DFT results

compound & symmetry & case & theory & remark & result & expt. \\
\hline
CdHg2S2Se & C2 & - & DD-r2SCANH & - & calculated widest band gap in the vicinity of the Fermi level 1.943 eV; calculated E$_{LUMO}$ − E$_{HOMO}$ 1.943 eV & - \\
epsilon-molybdic anhydride & - & Ag dopant on a Mo site (Ag$_{\mathrm{Mo}}$), 1 in every 8 substituted & RS-DDH & doubtful & calculated widest band gap in the vicinity of the Fermi level 2.012 eV; calculated E$_{LUMO}$ − E$_{HOMO}$ 2.012 eV; total spin moment per cell 1 Bohr magnetons; maximum site-projected spin moment 1.769 Bohr magnetons & undoped MoO3 (orthorhombic layer structure, Pbnm, Pnma): band gap = 3.05 eV (298 K) \\
Hf3 Pt2 Se10 & C2/m, monoclinic & - & r2SCAN+D3(BJ) & - & calculated widest band gap in the vicinity of the Fermi level 0.627 eV; calculated E$_{LUMO}$ − E$_{HOMO}$ 0.627 eV & - \\
zinc-blende GaP & F-43m & Bi substituting for P, 12.5% Bi & HISS+SOC & - & calculated widest band gap in the vicinity of the Fermi level 1.104 eV; calculated E$_{LUMO}$ − E$_{HOMO}$ 1.104 eV & undoped GaP (zinc blende, F-43m): band gap = 2.26 eV (indirect) \\
cotunnite (plumbous chloride) & - & Ga dopant on a Pb site (Ga$_{\mathrm{Pb}}$), 1 in every 8 substituted & HSE06 hybrid DFT & - & calculated widest band gap in the vicinity of the Fermi level 1.792 eV; calculated E$_{LUMO}$ − E$_{HOMO}$ 1.719 eV; total spin moment per cell 1 Bohr magnetons; maximum site-projected spin moment 0.432 Bohr magnetons & PbCl2 (Pnma): band gap = 4.86 eV (probably a direct gap, at an unstated temperature, from optical spectra, on microcrystals embedded in NaCl) \\
Cd1 Cu2 Ge1 Se3 Te1 & Cm, monoclinic & Bi dopant on a Te site (Bi$_{\mathrm{Te}}$), 1 in every 4 substituted & HISS & - & calculated widest band gap in the vicinity of the Fermi level 0.629 eV; calculated E$_{LUMO}$ − E$_{HOMO}$ 0.629 eV; total spin moment per cell 1 Bohr magnetons; maximum site-projected spin moment 0.243 Bohr magnetons & - \\
Ge1 Pd1 S3 & C2/m, monoclinic & Ga dopant on a Ge site (Ga$_{\mathrm{Ge}}$), 1 in every 6 substituted & rVV10 & - & calculated widest band gap in the vicinity of the Fermi level 0.878 eV; calculated E$_{LUMO}$ − E$_{HOMO}$ 0.000 eV & - \\
ordered Cd$_{0.875}$Zn$_{0.125}$Se & Cm, monoclinic & As dopant on a Se site (As$_{\mathrm{Se}}$) (site 1 of 8), 1 in every 16 substituted & DFT (PBEsol) & - & calculated widest band gap in the vicinity of the Fermi level 0.354 eV; calculated E$_{LUMO}$ − E$_{HOMO}$ 0.000 eV & - \\